Crystal & Symmetry & experiment & Functional & Volume [Å³ per atom] \\
\hline
hexagonal TaVNb₄N₆ & P6̄2m, #189 & - & PET-MAD-S 1.6 (machine-learned potential) & 10.6 \\
CuPt-ordered InP₀.₅As₀.₅ & - & - & PET-OMat-S (machine-learned potential) & 28.0 \\
cubic SrSnO3 & Pm-3m & SrSnO3 (Pnma): volume = 13.13 Å³/atom (diffraction) & DFT-PBE & 13.8 \\
monoclinic ordered BiSbSe₁.₅Te₁.₅ & C2/m, #12 & - & PET-MAD-S 1.6+D3(BJ) (machine-learned potential) & 30.8 \\
ScInO3 & R3c & - & DFT-PBEsol & 12.1 \\
ScInAlGaO6 & R3 & - & vdW-DF-cx & 10.8 \\
monoclinic Li₃Mo₂AlO₆ & C2/m, #12 & - & PET-OMat-S (machine-learned potential) & 9.5 \\
monoclinic Al₃As₂P & Cc, #9 & - & DFT-PBEsol & 22.1 \\